Computed values

According to DFT (PBEsol), monoclinic NaOH has a lowest optical phonon at the zone centre (negative if imaginary) of -361.6 cm⁻¹. At the HSEsol level, Al₂O₃ (space group R3m) shows a calculated smallest direct gap of 5.859 eV. In the lab, Al2O3 (sapphire, R-3c) shows a band gap of 9.0 eV. According to RPBE, PbSnGe₂ (space group P-4m2) has a shear modulus (Hill average) of 21.60 GPa, a Young's modulus (Hill average) of 54.02 GPa, an elastic constant C11 of 67.42 GPa, an elastic constant C12 of 15.16 GPa, an elastic constant C13 of 25.84 GPa and an elastic constant C33 of 56.57 GPa. At the r2SCAN meta-GGA level, ilmenite AgSbO₃ (space group R-3) shows a mean electron mass of 0.25 m_e. According to DFT (PBEsol), ordered PtGe₀.₅Si₀.₅ (space group P2₁/m) (under biaxial strain of +1% in the (001) plane) has a volume of 15.7 Å³/atom. At the DFT (PBEsol) level, NbTaCs₂O₆ (space group Pmm2) (remark: without LO-TO splitting) shows a top optical phonon of 866 cm-1. According to revTPSS, In3PAsSb (space group P3m1) has a calculated band gap of 0.00 eV. At the DFT (PBEsol) level, ScTlMo2O8 (space group P-3m1) (-1.2% uniaxial strain along [0001]) shows a mean transverse strain of 0.196 %. At the DFT (PBEsol) level, YVAs2 (space group P4/mmm) (+1.5% biaxial strain in the (001) plane) shows a strain normal to the (001) plane of -0.291 %. At the DFT (PBEsol) level, Ba2ZrTiO6 (space group P4/mmm) shows a mean electron mass of 0.59 m_e. According to PET-OMat-S (machine-learned potential), ZnTe (space group P6₄22) has a volume of 26.6 Å³/atom. Experiment gives ZnTe (F-43m) a volume of 28.08 Å³/atom (diffraction). At the r2SCAN meta-GGA level, B₃InN₂As₂ (space group P3m1) shows a calculated band gap of 0.00 eV. At the PET-OMAD-S (machine-learned potential) level, matlockite (PbFCl) (at 2 GPa) shows a volume of 19.2 Å³/atom. Measurements on PbFCl (P4/nmm) at ambient pressure find a volume of 20.31 Å³/atom (diffraction). According to HSE06 hybrid DFT, MoSeTe (space group P3m1) has a calculated band gap of 0.33 eV. According to TASK, Ga₂SrAs₂ (space group P2₁/c) (under biaxial strain of -1% in the (001) plane) has a calculated smallest direct gap of 2.204 eV. According to PBE+D3(BJ), a 2D sheet of ZnMgPI (ΔL/L0 = +3% along the in-plane direction orthogonal to a shortest lattice vector, other dimensions clamped) has a calculated smallest direct gap of 1.064 eV. At the DFT (PBEsol) level, MgCl₂ (space group Pnnm) shows an elastic Debye temperature of 359.2 K. At the SCAN level, AlW₄Zr₂Ta (space group P4/mmm) (lattice parameters set to TaNb₂W₄Al values) shows a density of states within about 0.2 eV of the Fermi level of 0.925 states/eV per atom. At the PBE+D3(BJ) level, SrCsBr₃ (space group P1) (at 2 GPa) shows a calculated band gap of 4.39 eV. At the r2SCAN meta-GGA level, ordered Na₀.₅Li₀.₅Cl (space group P4/mmm) shows a mean electron mass of 0.43 m_e. According to DFT (PBE), NbTaAsP (space group Imm2) (biaxially strained by +1% in the (100) plane, cell otherwise fixed) has a mean Fermi velocity of 3.447 10⁵ m/s, an energy relative to the unstrained cell of 3.936 meV/atom and a mean in-plane stress, positive in tension of 3.917 GPa. At the RPBE level, B1 InN (under biaxial strain of +1.6% in the (001) plane) shows a volume of 13.8 Å³/atom. In the lab, unstrained InN (P63mc) shows a volume of 15.39 Å³/atom (diffraction). At the DFT (PBEsol) level, HfMgSi (space group P6₃/mmc) shows a density of 7.362 g/cm³, a mean distance to the nearest neighbour of 2.703 Å, a lattice constant a of 4.440 Å, a lattice constant c of 6.099 Å and a mean distance from the Mg site to its 3 nearest neighbours of 2.564 Å. At the DFT (PBE) level, Zr₂CaBaO₆ (space group P4/mmm) (at 6 GPa) shows a volume of 14.1 Å³/atom. At the DFT (PBEsol) level, SiGe3O8 (space group C2) (-2% uniaxial strain along [010]) shows a volume of 14.5 Å³/atom. According to HSE06@PBE, CaHfTa2O8 (space group P2) has a calculated band gap of 5.96 eV. At the MS2 level, Nb4CN3 (space group P3m1) shows a density of states within about 0.4 eV of the Fermi level of 0.407 states/eV per atom. At the PBE0@PBE level, ordered Hf₀.₇₅Zr₀.₂₅O₂ (space group P-4m2) (biaxially strained by +2.4% in the (001) plane, cell otherwise fixed) shows a calculated smallest direct gap of 6.820 eV. At the DFT (PBE) level, CrVLu₂O₆ (space group P4/mmm) shows a density of 8.311 g/cm³, a mean distance to the nearest neighbour of 2.043 Å, a lattice constant a of 3.779 Å, a lattice constant c of 7.679 Å and a mean distance from the Lu site to its 12 nearest neighbours of 2.687 Å. At the DFT-LDA level, PtNbTe₄ (space group P2/m) (at 1.5 GPa) shows a density of states within about 0.2 eV of the Fermi level of 0.659 states/eV per atom. According to rigid-ion Morse (force field), FeCuSrO₃ (space group P2/m) (remark: doubtful: it relaxed to a cell whose proportions differ from the given one's by over 8%) has a volume of 13.2 Å³/atom. At the r2SCAN+rVV10 level, PtS₂ (space group P-3m1) (+1.6% [1-100] uniaxial strain) (remark: doubtful: it relaxed to a cell whose proportions differ from the given one's by over 8%) shows an energy relative to the unstrained cell of 2.433 meV/atom and a uniaxial stress, positive in tension of 2.619 GPa.